Formula & Space group & Case & Functional & Remark & Result & measured \\
\hline
ordered Zr$_{0.5}$Hf$_{0.5}$O$_2$ & P$\bar{4}$m2 & - & MACE-MPA-0 (machine-learned potential) & - & cell volume per atom 11.5 Å³/atom & - \\
MgZn$_2$O$_3$ & Cmc2$_1$ & biaxial ε$_∥$ = +1%, (010) plane & PBE & - & calculated energy band gap 1.43 eV & MgZn2O3 (alloy, P63mc): band gap = 3.99 eV (film, optical transmission) \\
MoSe2 & - & sheet & PBEsol & - & workfunction 4.60 eV & - \\
La$_2$CdS$_4$ & Fd$\bar{3}$m & - & MACE-MPA-0 (machine-learned potential) & - & incompressibility 52 GPa & - \\
MgZnSn$_2$O$_6$ & R3 & - & rigid-ion Morse (force field) & without LO-TO splitting & highest Γ-point phonon frequency 753 1/cm & - \\
Al4P3As & Amm2 & - & PBE & - & calculated energy band gap 1.30 eV & - \\
CdSc2S4 & Ama2 & - & LDA & - & ρ 3.698 g/cm^3; average nearest-neighbor distance ⟨d$_{NN}$⟩ 2.468 angstrom; lattice parameter along the a axis 7.449 angstrom; b lattice parameter 7.814 angstrom; unit cell dimension c 10.20 angstrom & - \\
ordered Cd$_{0.5}$Hg$_{0.5}$Te & P3m1 & uniaxial [11$\bar{2}$0] strain of -1% & PBEsol+D3 & - & minimum optical phonon frequency ω$_{min}$ at the Γ point (imaginary modes negative) 15.76 1/cm & - \\
MoReS$_3$Se & P3m1 & biaxial ε$_∥$ = +1.5%, (0001) plane & optB88-vdW & - & calculated energy band gap 0.00 eV & - \\
NaCrO$_2$ & C2/m & - & PBE & doubtful & m$_e$* 1.23 m_0 & - \\
PtAu & P$\bar{6}$m2 & biaxial ε$_∥$ = +2.25%, (0001) plane & EAM (force field) & doubtful: it relaxed to a cell whose proportions differ from the given one's by over 8% & cell volume per atom 17.5 Å³/atom & - \\
Ag$_2$In$_2$Bi & Cm & - & PBEsol & - & density of states within about 0.2 eV of the Fermi energy 0.377 states/eV per atom & - \\
GaAl$_2$As$_3$ & Imm2 & uniaxial [100] strain of -3.6% & optB88-vdW & doubtful & m$_e$* 0.09 m_0 & - \\
VS$_2$ & - & freestanding sheet, uniaxially strained by -0.75% along a shortest lattice vector & PBEsol & - & total magnetic moment per atom 0.26 μB/atom & - \\
Co$_3$Sn$_2$S$_2$ & R$\bar{3}$m & biaxial ε$_∥$ = -0.5%, (0001) plane & PBE+rVV10L+U & - & total magnetic moment per atom 0.43 μB/atom & unstrained Co3Sn2S2 (shandite, R-3m): saturation moment per atom = 0.124 μB (single crystal) \\
WSeTe & - & freestanding sheet & HSE06 & doubtful & CBM depth below vacuum 3.92 eV & - \\
Fe$_2$Ge$_3$ & P$\bar{4}$c2 & with the lattice vectors of Ru$_2$Ge$_3$ & LDA & doubtful: the gap is so narrow that the bands may be crossed or inverted & calculated energy band gap 0.11 eV & - \\
Sr$_2$PbTiO$_6$ & P4/mmm & - & PBE & - & incompressibility 133 GPa & - \\
rocksalt SnAs & - & 4 GPa & MACE-MPA-0 (machine-learned potential) & - & cell volume per atom 22.7 Å³/atom & - \\
YBa2Cu3O7 & Pmmm & - & PBE & doubtful & density of states within about 0.4 eV of the Fermi energy 0.317 states/eV per atom & - \\
CrNb$_2$CN$_2$ & Immm & - & PBEsol & - & lattice parameter along the a axis 3.064 angstrom; b lattice parameter 4.282 angstrom; unit cell dimension c 9.194 angstrom; ρ 7.649 g/cm^3; average nearest-neighbor distance ⟨d$_{NN}$⟩ 2.115 angstrom; shortest N–X distance (X in the first shell) 2.100 angstrom & - \\
HfN & P63/mmc & +1.5% biaxial strain in the (0001) plane & PET-MAD-S 1.6 (machine-learned potential) & - & cell volume per atom 11.8 Å³/atom & unstrained HfN (Fm-3m): volume = 11.53 Å³/atom (diffraction) \\
Cu2TaN2Br & P-6m2 & - & r²SCAN & - & density of states within about 0.2 eV of the Fermi energy 0.677 states/eV per atom & - \\
In$_3$AlN$_2$As$_2$ & Cmm2 & with the lattice vectors of In$_3$AlN$_2$P$_2$ & SCAN & - & calculated energy band gap 0.00 eV & - \\
Y$_2$GeO$_5$ & C2/c & biaxial ε$_∥$ = -0.8%, (001) plane & PBE & - & calculated energy band gap 4.13 eV & - \\
MnFe$_2$Ni$_9$ & Cmmm & biaxial ε$_∥$ = +1.6%, (001) plane & LDA & - & density of states within about 0.4 eV of the Fermi energy 0.875 states/eV per atom; spin polarization near E$_F$ -31.88 %; maximum spin magnetic moment on a single atom 3.071 μ_B & - \\
MoTe$_2$ & - & freestanding sheet & r²SCAN & - & ionization potential (IP) 5.06 eV & - \\
Hf$_2$CoNi$_3$Si$_4$ & C222 & - & RPBE & - & density of states within about 0.2 eV of the Fermi energy 0.535 states/eV per atom; spin polarization near E$_F$ 4.18 %; maximum spin magnetic moment on a single atom 0.602 μ_B & - \\
Ga$_4$Te$_2$SeS & P3m1 & - & r2SCAN+D3(BJ)-ATM+SOC & - & heat of formation -0.53 eV per atom & - \\
Ti$_5$HfCN$_5$ & Cm & uniaxial [100] strain of +0.5% & PBE & - & lattice parameter along the a axis 13.44 angstrom; b lattice parameter 3.049 angstrom; unit cell dimension c 6.098 angstrom; ρ 6.829 g/cm^3; average nearest-neighbor distance ⟨d$_{NN}$⟩ 2.115 angstrom; shortest Hf–X distance (X in the first shell) 2.195 angstrom & - \\
HfO$_2$ & P4$_2$/nmc & biaxial ε$_∥$ = +0.8%, (001) plane & PBEsol & - & lattice strain perpendicular to the (001) planes -0.318 % & - \\
ordered In$_{0.5}$Al$_{0.5}$N & R3m & - & HSE06@PBE & - & calculated E$_g$ (direct) 1.789 eV & In0.5Al0.5N (alloy, wurtzite, P63mc): optical gap = 2.56 eV (film, sputtered on sapphire, degenerate n-type 10^20-10^21 cm-3, Burstein-Moss shifted) \\